At the LDA level, Ga1 Ni1 Pd1 Ti1 in F4̄3m, no. 216 shows a mean atomic volume of 13.2 A^3/atom. According to SevenNet-l3i5 (machine-learned potential), Cd3 Pb1 S2 Se2 in C2, no. 5 has a mean atomic volume of 30.2 A^3/atom. Experiment gives PbS (Fm-3m) a volume of 25.86 Å³/atom (120 K, diffraction). At the LDA level, PbS in F-43m shows a mean atomic volume of 34.7 A^3/atom. At the MACE-MPA-0 (machine-learned potential) level, Ag2 Ba1 Mg1 in R3̄m, no. 166 shows a mean atomic volume of 29.6 A^3/atom. According to r²SCAN, Ni1 Ti2 W1 in Fm3̄m, no. 225 (ε_[001] = +1.5%, uniaxial) has a mean atomic volume of 14.6 A^3/atom. According to WC, Ge1 Mg3 Te4 in I4̄2m, no. 121 has a mean atomic volume of 34.2 A^3/atom. At the PBEsol level, Au1 Cu1 Pt2 in I4/mmm, no. 139 shows a mean atomic volume of 14.7 A^3/atom. According to HSE06+D3(BJ), H1 In1 S1 in P1̄, no. 2 has a mean atomic volume of 21.4 A^3/atom.